## rock-salt PbPo(211) surface
r²SCAN+rVV10 results
surface energy: 0.45 J/m²

## ZnMg₁₃Se₁₄ (No. 156)
HSE06 results
calculated band gap: 0.99 eV

## NiRb₂As₂ (No. 63)
an optimally tuned hybrid (PBE-based) results
tuned share of exact exchange at short range: 9.9 %
spread of the Wannier function that it's tuned on: 1.09 Å²

## Ba₂C₁₂HF (No. 187)
r²SCAN results
density: 3.99 g/cm³
energy above competing phases: 5 meV/atom

## SnK₄O₄ (No. 15), temperature: 300
Boltzmann equation in PET-MAD, on a structure that the potential relaxed and DFT didn't results
share of the lattice thermal conductivity that is tunnelling between modes at 300 K by the Boltzmann equation in a learned potential: 35.00 %
share of the heat-carrying phonons' scattering that is by four-phonon collisions at 300 K by the Boltzmann equation in a learned potential: 20.0 %
free path beyond which half of the heat is carried at 300 K by the Boltzmann equation in a learned potential: 5.9 nm
lattice thermal conductivity along a at 300 K by the Boltzmann equation in a learned potential: 1.16 W/(m K)
lattice thermal conductivity along b at 300 K by the Boltzmann equation in a learned potential: 1.05 W/(m K)
lattice thermal conductivity along c at 300 K by the Boltzmann equation in a learned potential: 1.15 W/(m K)

## In₂Cu₂Pd₅ (No. 123)
r²SCAN results
shear modulus: 48 GPa
Young's modulus: 131 GPa

## RbBaSb (Pnma)
r²SCAN results
bulk modulus: 18 GPa

## Hf₂Mg₃N₄ (No. 166)
PBEsol results
shear modulus: 73 GPa
Young's modulus: 187 GPa

## YB₁₂ (No. 225)
r²SCAN results
volume: 8.1 Å³ per atom
measured: volume 8.11 Å³/atom (diffraction)

## Ga₂InSb₃ (No. 9)
r²SCAN+rVV10 results
bulk modulus: 52 GPa

## SnTiO₃ (No. 148), gap: HSE06, wavelength: 193, period: 100, width: 30, height: 150
r²SCAN with the gap of HSE06, with independent particles results
film's refractive index n at 193 nm: 1.94
film's extinction coefficient k at 193 nm: 1.32

## NiFe₃ (No. 65)
r²SCAN results
magnetic moment: 2.21 μB per atom

## SnAu₂CdS₄ (No. 12)
r²SCAN results
bulk modulus: 62 GPa

## ZrI₂ (No. 194), temperature: 600, bands: hse06, carriers: holes, doping: 19
strained cells' stresses (r²SCAN+rVV10) results
longitudinal modulus, as AMSET was given it: 58 GPa

## Ruddlesden-Popper Hf₂Sr₃O₇ (No. 36)
HSE06 results
formation energy: -3.34 eV per atom

## Nb₂Ti₂Te (No. 129)
r²SCAN+rVV10 results
volume: 19.8 Å³ per atom

## PdAlSi (F-43m), (311) surface
r²SCAN results
surface energy: 1.48 J/m²

## Sn₃MgGe₄Te₈ (No. 160)
r²SCAN+rVV10 results
volume: 28.5 Å³ per atom

## Al₂NiLi (No. 225)
phonons alone in r²SCAN, at 300 K results
mean free path of electrons at 300 K in r2SCAN: 21.9 nm

## 2H-WTe₂
HSE06 results
calculated band gap: 1.27 eV
measured: WTe2 (1T', 6-layer polytype): band gap 0.06 eV (quantum spin Hall monolayer on bilayer graphene/6H-SiC, ARPES)

## Ta₂N(211) surface (No. 136)
r²SCAN results
work function: 3.72 eV

## TaTi₃S₄ (No. 187)
r²SCAN with the coupling to phonons results
Sommerfeld coefficient γ in r2SCAN: 12.04 mJ/(mol K²)

## Mg₂SbN (No. 194), temperature: 300
PET-OMat, anharmonic (SCPH), at 300 K, on a structure that the potential relaxed and DFT didn't results
volume at 300 K by SCPH in a learned potential: 17.55 Å³ per atom

## rock-salt ScS (Fm-3m)
PBEsol results
bulk modulus: 111 GPa

## Sn₃Co₄YSb₉ (No. 146)
r²SCAN results
volume: 22.2 Å³ per atom

## orthorhombic SnCdN₂
HSE06 results
calculated band gap: 0.84 eV

## Ta₄AlTe₄ (No. 55)
rev-vdW-DF2 results
magnetic moment: 0.00 μB per atom

## ilmenite-type TiNiO₃
r²SCAN results
magnetic moment: 0.00 μB per atom
measured: saturation moment per atom 0.446 μB (in a saturating field, 1.5 K, pulsed-field magnetisation)

## Ni₂Co (No. 63)
r²SCAN results
bulk modulus: 224 GPa

## Pd₂GeP₂Se (No. 2)
r²SCAN+rVV10 results
shear modulus: 47 GPa
Young's modulus: 121 GPa

## CdO2 (Pnnm)
LDA results
magnetic moment: 0.00 μB per atom

## Bi₄In₂YLa (No. 6)
r²SCAN+rVV10 results
volume: 30.1 Å³ per atom